First-principles data

Task: estimate the DFT-HSE06 result for monoclinic calcium pyrovanadate [No. 12].
Answer: calculated E_gap 4.91 eV
Measurements on Ca2V2O7 (P-1) find a band gap of 2.67 eV (powder, UV-visible absorption edge).

Q: What does r2SCAN+rVV10 give for rhombohedral MgAl10O16(10-11) surface [No. 160] (remark: may be polar)?
A: The γ_surf is 1.95 J/m^2.